Simulation summary

formula; symmetry; system; theory; remark; result; experimental value
ZnGeO2; P4/nmm; -; rev-vdW-DF2; -; volume 13.6 Å³ per atom; -
MgCd₅S₃Te₃; Pm, No. 6; biaxially strained by +3.6% in the (001) plane; PET-OMat-S (machine-learned potential); -; "energy relative to the unstrained cell 18.02 meV/atom; mean in-plane stress, positive in tension 2.526 GPa"; -
Pb₂F₂ClBr; P4mm, No. 99; -; PBE; -; mean electron mass 0.46 electron masses; -
α-titanium; -; uniaxial [0001] strain of +0.75%; LDA; -; volume 16.2 Å³ per atom; unstrained Ti (P63/mmc): volume 17.66 Å³/atom (diffraction)
ZrSSe; -; 2D sheet; PET-MAD-S 1.6 (machine-learned potential); -; mean in-plane Young's modulus of the sheet 70.15 N/m; -
Cu2FeTiSe4; I-42m; -; PBEsol; -; "density of states within about 0.4 eV of the Fermi level 0.557 states/eV per atom; largest spin moment on one atom 2.936 μB"; -
Hf₂Nb₃C₂N₃; C2/m, No. 12; -; PBEsol; -; "lattice constant a 10.51 Å; lattice constant b 3.149 Å; lattice constant c 7.712 Å; density 10.47 g/cm³; mean distance to the nearest neighbour 2.181 Å; β of the conventional cell 119.3 °"; -
scandium tantalate (ScTaO₄); Cmmm, No. 65; -; r²SCAN; -; volume 11.9 Å³ per atom; -
SnPtS₂Se₂; P2/m, No. 10; -; PBE+D3(BJ); -; bulk modulus 43 GPa; -
TiReS4; P-6m2; at 2 GPa; rev-vdW-DF2; -; density of states within about 0.2 eV of the Fermi level 0.761 states/eV per atom; -
MgCdAsCl; P-6m2, No. 187; -; PET-OMAD-S (machine-learned potential); -; bulk modulus 49 GPa; -
cuprous chloride (CuCl); -; 2D sheet; HSE06; -; electron affinity 3.43 eV; -
NaLiHgTe₂ (sodium lithium mercury telluride); P-4m2, No. 115; -; PBE+D3(BJ); -; volume 30.0 Å³ per atom; -
intermetallic MnFe₂Pd₃Ni₆; Pmm2, No. 25; biaxially strained by +2.4% in the (001) plane; PBEsol; -; "lattice constant a 3.696 Å; lattice constant b 3.713 Å; lattice constant c 10.61 Å; density 9.561 g/cm³; mean distance to the nearest neighbour 2.542 Å; shortest distance from Mn to its first shell of neighbours 2.578 Å"; -
MoO3-II; P21/m; +0.8% uniaxial strain along [010]; rVV10; -; "lattice constant a 3.936 Å; lattice constant b 3.745 Å; lattice constant c 7.204 Å; density 4.629 g/cm³; mean distance to the nearest neighbour 1.780 Å; shortest distance from Mo to its first shell of neighbours 1.692 Å"; "MoO3 (P21/m): a = 3.954, b = 3.687, c = 7.095 Å (on the paper's own axes); unstrained MoO3 (Pnma): density 4.696 g/cm³ (299 K)"
HfTa2C3; C2/m; +1.5% uniaxial strain along [010]; PBE; -; volume 11.7 Å³ per atom; -
Mg₂Hg₂S₃Se; P3m1, No. 156; -; SevenNet-l3i5 (machine-learned potential); -; bulk modulus 48 GPa; -
cubic dicalcium germanide; -; -; PBE; -; calculated smallest direct gap 0.590 eV; -
Cs₂AgInBr₃Cl₃; Cmcm, No. 63; -; PBEsol; -; calculated band gap 0.00 eV; -
lithium bromide (LiBr); P6₃/mmc, No. 194; biaxially strained by -3% in the (10-10) plane; PET-OMAD-S+D3(BJ) (machine-learned potential); -; volume 17.8 Å³ per atom; unstrained LiBr (Fm-3m): volume 20.81 Å³/atom (diffraction)
IrNiCu; P3m1; -; MACE-MPA-0 (machine-learned potential); -; lowest optical phonon at the zone centre (negative if imaginary) 96.15 cm⁻¹; -
Ta2NbSi6; C222; -1.5% biaxial strain in the (001) plane, other dimensions held; PBE; -; "mean distance to the nearest neighbour 2.573 Å; shortest distance from Nb to its first shell of neighbours 2.601 Å; longest distance from Nb to its first shell of neighbours 2.794 Å"; -
Zn4GeSiO8; I-4; -; LDA; -; mean electron mass 0.30 electron masses; -
In₂Ga₂SSe₃; -; 2D sheet, in-plane εxx = εyy = +1.5%; RPBE; doubtful; hole mass (harmonic mean over directions) 3.797 m_e; -